Calculated properties

At the DFT (PBE) level, the (001) surface of MoGe2 (Pnma) (12.8 Å film) shows a computed energy gap of 0.00 eV. In experiments on bulk MoGe2 (phase not stated), the band gap is 0 eV (metallic, no gap).

At the GW (G0W0 from PBE) level, akimotoite (MgSiO3) (R-3) shows a computed energy gap of 8.82 eV. Measurements on MgSiO3 (enstatite, Pbca) find a band gap of 8.8 eV (300 K, normal-incidence specular reflectance).

According to HSE06@PBE, a 2D sheet of SnSSe (P6$_{3}$mc, hexagonal) (1 layer thick) has a computed energy gap of 1.59 eV. As measured, SnSSe (alloy, P-3m1) has a band gap of 1.59 eV (nanostructure, diffuse reflectance).

At the DFT (PBEsol) level, the (100) SrCaTi$_{2}$O$_{6}$ surface (I$\bar{4}$2m, tetragonal) (10.8 Å thin film) shows a computed energy gap of 2.64 eV.

At the DFT-LDA level, W2MoS3Se3 (Cm) shows a computed energy gap of 0.78 eV.

At the HSE06 hybrid DFT level, the (100) ordered PbS$_{0.5}$Se$_{0.5}$ surface (P4/nmm, tetragonal) (4.3 Å thin film) shows a computed energy gap of 2.24 eV. When bulk PbS0.5Se0.5 (alloy, Fm-3m) is measured, the band gap is 0.33 eV (300 K).

According to revPBE+D3(BJ), the (10$\bar{1}$0) wurtzite cadmium(II) sulfide surface (10.7 Å thin film) has a computed energy gap of 1.64 eV. In the lab, bulk CdS (P63mc) shows a band gap of 2.4 eV (bulk).

According to HSE06 hybrid DFT, BeZnGe$_{2}$As$_{2}$P$_{2}$ (C2, monoclinic) has a computed energy gap of 1.49 eV.

At the DFT (PBE) level, a (110)-oriented film of barium dichloride (about 10 Å thick, with calcium in place of the outermost barium) shows a computed energy gap of 4.38 eV.

At the DFT (PBE) level, the (110) chalcopyrite copper indium disulfide surface (5.9 Å thin film) shows a computed energy gap of 0.90 eV. In experiments on bulk CuInS2 (chalcopyrite, I-42d), the band gap is 1.53 eV (single crystal, 300 K, spectroscopic ellipsometry).

According to r²SCAN+D3(BJ), Pb$_{2}$Si$_{4}$C$_{3}$Ge$_{3}$ (Cm, monoclinic) has a computed energy gap of 0.00 eV.

According to HSE06@PBE, Ba3SiO5 (I4/mcm) has a computed energy gap of 5.04 eV.

According to HSE06 hybrid DFT, Y4P2Se3 (P-43m) has a computed energy gap of 0.86 eV.

At the HSE06 hybrid DFT level, Li$_{2}$CuAgS$_{2}$ (P$\bar{4}$m2, tetragonal) shows a computed energy gap of 1.49 eV.

According to rVV10, AlBN2 (P-6m2) has a computed energy gap of 2.90 eV.

According to HSE03, TiGeSi$_{2}$N$_{4}$O$_{2}$ (P1, triclinic) has a computed energy gap of 3.87 eV.

At the PBE0@PBE level, ordered Ge$_{0.5}$Si$_{0.5}$O$_{2}$ (Cmmm, orthorhombic) shows a computed energy gap of 6.01 eV.

According to HSE06@PBE, the (110) dilithium metasilicate surface (Cmc2$_{1}$, orthorhombic) (14.0 Å thin film) has a computed energy gap of 5.84 eV.

According to HSE06 hybrid DFT, a 2D sheet of ZrSnS$_{4}$ (P2/m, monoclinic) (4-layer slab) has a computed energy gap of 0.81 eV.

At the HSE06@PBE level, the (100) HInO$_{2}$ surface (Pmn2$_{1}$, orthorhombic) (4.9 Å thin film) shows a computed energy gap of 3.08 eV. Measurements on HInO2 (Pmn21) find an optical gap of 3.7 eV (at an unstated temperature, by diffuse reflectance, on a powder).

At the PBEsol+D3 level, phenacite-type trigermanium tetranitride shows a computed energy gap of 2.08 eV.

According to DFT (PBEsol), lithium metaaluminate (P4$_{1}$2$_{1}$2, tetragonal) has a computed energy gap of 4.52 eV.

According to HSE06@PBE, HfSnO$_{4}$ (P2$_{1}$/c, monoclinic) has a computed energy gap of 4.35 eV.

At the HSE06@PBE level, Bi2Sb2Se3Te2S (Pm) shows a computed energy gap of 0.22 eV.

At the DFT (PBE) level, orthorhombic MgSiN2 (Pna21) shows a computed energy gap of 4.11 eV. Experiment gives it a band gap of 5.6 eV (wurtzite-type superstructure, orthorhombic, powder, X-ray absorption and emission spectroscopy).

At the HSE06@PBE level, caesium hexachlorogermanate (Fm$\bar{3}$m, cubic) shows a computed energy gap of 3.32 eV.

At the DFT-LDA level, the (110) CoNi$_{2}$Al$_{3}$ surface (P4/mmm, tetragonal) (4.0 Å thin film) shows a computed energy gap of 0.00 eV.

According to HSE06+D3(BJ), ordered K$_{2}$Se$_{1.5}$S$_{1.5}$ (P1, triclinic) has a computed energy gap of 1.87 eV.

At the PBE0@PBE level, a 2D sheet of rhombohedral boron nitride (1 layer thick) shows a computed energy gap of 6.31 eV. Measurements on BN (R3m) find an optical gap of 6.15 eV (film, 1 layer, 4 K, deep-UV reflectance contrast).

According to DFT (PBEsol), the (001) NaCl-type caesium iodide surface (7.6 Å thin film) has a computed energy gap of 4.01 eV. Experiment gives bulk CsI (B2 (CsCl-type), Pm-3m) a band gap of 6.3 eV.

At the DFT-LDA level, the (110) LiAg$_{2}$Ge surface (Fm$\bar{3}$m, cubic) (9.1 Å thin film) shows a computed energy gap of 0.00 eV.

According to HSE06@PBE, the (10$\bar{1}$0) wurtzite gallium monoarsenide surface (P6$_{3}$mc, hexagonal) (10.4 Å thin film) has a computed energy gap of 1.65 eV. In experiments on bulk GaAs (phase not stated), the band gap is 1.4 eV (n+ layer, rounded value).